Simulation summary

compound; symmetry; case; functional; remark; result; measured
SrTa2O6; P4/mmm; neutral Sr interstitial, 36-atom cell; HSE06; -; "theoretical widest gap near the Fermi level 3.762 eV; theoretical gap between filled and empty levels 0.000 eV; net spin moment of the cell 0.000 μB; largest spin moment on one atom 0.000 μB"; undoped SrTa2O6 (Pnma): band gap 4.4 eV (powder, diffuse-reflection absorption spectroscopy)
KS2Sc; R-3m; substitutional P on the S site, 1 in 14; DD-RSH-CAM; doubtful; theoretical widest gap near the Fermi level 1.452 eV; -
wolframite-type O4ScTa; -; -; PBEsol; -; "theoretical widest gap near the Fermi level 4.072 eV; theoretical gap between filled and empty levels 4.072 eV"; -
Al3As5Ga3P; Pm; neutral Ga vacancy (next to 3 As and 1 P), 24-atom cell; HSEsol; doubtful: the moment doesn't fit the electron count, so bands are partly filled on this k-mesh; "theoretical widest gap near the Fermi level 1.108 eV; theoretical gap between filled and empty levels 0.000 eV; net spin moment of the cell 1.248 μB; largest spin moment on one atom 0.275 μB"; -
Ga8S5Se3; P1; neutral S on the Se site (site 1 of 3), 32-atom cell; HSE06+D3(BJ); -; "theoretical widest gap near the Fermi level 2.167 eV; theoretical gap between filled and empty levels 2.167 eV"; -
monoclinic O3W; P21/c; substitutional Lu on the W site (site 2 of 2), 1 in 8; RS-DDH; doubtful; theoretical widest gap near the Fermi level 2.000 eV; O3W (P21/c): band gap 2.6 eV (n-type)
K3BiAs6Se12; P-3; neutral Se vacancy (4-fold site), 44-atom cell; HISS; -; "theoretical widest gap near the Fermi level 2.076 eV; theoretical gap between filled and empty levels 2.076 eV"; -
As6CIn8P; P1; close pair; r2SCAN; -; "theoretical widest gap near the Fermi level 0.208 eV; theoretical gap between filled and empty levels 0.000 eV"; -
In2Ga2PAs3; P3m1; neutral Ga-on-P antisite, 32-atom cell; HSE06; -; "theoretical widest gap near the Fermi level 0.206 eV; theoretical gap between filled and empty levels 0.000 eV"; -
InN4Sc2Y; Cmmm; substitutional Ge on the In site, 1 in 6; r2SCAN; -; "theoretical widest gap near the Fermi level 1.155 eV; theoretical gap between filled and empty levels 0.000 eV"; -
CsCdZn3As3; Pmm2; -; HSE06; -; "theoretical widest gap near the Fermi level 0.600 eV; theoretical gap between filled and empty levels 0.600 eV"; -
CdIn2O4; I41/amd; Y substituting for In, 1 in 8; r2SCANh; -; "theoretical widest gap near the Fermi level 2.534 eV; theoretical gap between filled and empty levels 2.534 eV"; -
AgO2Sr; C2/m; substitutional Au on the Ag site (10-fold site), 1 in 6; DD-RSH-CAM; -; "theoretical widest gap near the Fermi level 1.747 eV; theoretical gap between filled and empty levels 1.747 eV"; -
SrSbO2Cl; Cmcm; neutral Sb-on-Sr antisite, 30-atom cell; LAK; -; "theoretical widest gap near the Fermi level 2.185 eV; theoretical gap between filled and empty levels 1.259 eV"; -
wolframite-type MgO4W; -; substitutional vanadium on the Mg site, 1 in 4; HSE06; -; "theoretical widest gap near the Fermi level 3.003 eV; theoretical gap between filled and empty levels 1.433 eV; net spin moment of the cell 3 μB; largest spin moment on one atom 2.508 μB"; undoped MgO4W (wolframite, monoclinic, P2/c): band gap 4.06 eV
Nb2Ru3Sn2; R3m; -; LMBJ; -; "theoretical widest gap near the Fermi level 0.224 eV; theoretical gap between filled and empty levels 0.224 eV"; -
BeCdZn2S4; R3m; -; HSE06; -; "theoretical widest gap near the Fermi level 2.886 eV; theoretical gap between filled and empty levels 2.886 eV"; -
GeS2; P42/nmc; substitutional Mg on the Ge site, 1 in 8; HSE06+D3(BJ); -; "theoretical widest gap near the Fermi level 2.088 eV; theoretical gap between filled and empty levels 0.000 eV"; undoped GeS2 (amorphous): optical gap 3.15 eV
BaSSe2; P-421m; substitutional Rb on the Ba site, 1 in 8; PBEsol+D3; -; "theoretical widest gap near the Fermi level 0.924 eV; theoretical gap between filled and empty levels 0.000 eV"; -
KLaS2; R-3m; -; HSE06; -; "theoretical widest gap near the Fermi level 3.525 eV; theoretical gap between filled and empty levels 3.525 eV"; KLaS2 (R-3m): optical gap 3.82 eV (at room temperature, from the photoluminescence excitation spectrum, on a lightly Eu-doped single crystal)
O2S3Sb2Sr2; C2/m; neutral interstitial O, 27-atom cell; DSH; -; "theoretical widest gap near the Fermi level 2.258 eV; theoretical gap between filled and empty levels 2.258 eV"; undoped O2S3Sb2Sr2 (P21/c): band gap 2.44 eV (powder, diffuse reflectance)
Ba3OS2; P-3m1; neutral S interstitial, 24-atom cell; GW (G0W0@r2SCAN); -; "theoretical widest gap near the Fermi level 3.395 eV; theoretical gap between filled and empty levels 3.395 eV"; -
AlInO2; R-3m; neutral interstitial O, 28-atom cell; HSE06; -; "theoretical widest gap near the Fermi level 1.463 eV; theoretical gap between filled and empty levels 1.463 eV"; -
K3BiO4; P-1; neutral O vacancy (site 1 of 4), 32-atom cell; r2SCAN+D3(BJ); -; "theoretical widest gap near the Fermi level 1.150 eV; theoretical gap between filled and empty levels 1.150 eV"; -
BCuSe2; Pna21; substitutional Te on the Se site (site 1 of 2), 1 in 16; vdW-DF-cx; -; "theoretical widest gap near the Fermi level 1.860 eV; theoretical gap between filled and empty levels 1.860 eV"; -
C35Si34Zn; R3; -; PBEsol; doubtful: the moment doesn't fit the electron count, so bands are partly filled on this k-mesh; "theoretical widest gap near the Fermi level 1.661 eV; theoretical gap between filled and empty levels 0.000 eV"; -
Li2Na2P2Sr; R-3m; substitutional Zn on the Li site, 1 in 14; HSE06; -; "theoretical widest gap near the Fermi level 1.636 eV; theoretical gap between filled and empty levels 0.000 eV"; -
Br2In; Pnna; -; r2SCAN; -; "theoretical widest gap near the Fermi level 2.571 eV; theoretical gap between filled and empty levels 2.571 eV"; -
Pb3S2Se3Sn2; R3m; substitutional Br on the S site (next to 6 Pb), 12.5% Br; HSE06; -; "theoretical widest gap near the Fermi level 0.499 eV; theoretical gap between filled and empty levels 0.000 eV"; -
tetragonal AgGaS2; -; -; LDA; -; "theoretical widest gap near the Fermi level 0.848 eV; theoretical gap between filled and empty levels 0.848 eV"; band gap 2.6 eV (chalcopyrite, direct, approximate)
HgZn3Se2Te2; P3m1; -; HSE06; -; "theoretical widest gap near the Fermi level 0.526 eV; theoretical gap between filled and empty levels 0.526 eV"; -
Al3Ga5SSe7; P3m1; -; HSE06+D3(BJ); -; "theoretical widest gap near the Fermi level 1.769 eV; theoretical gap between filled and empty levels 1.769 eV"; -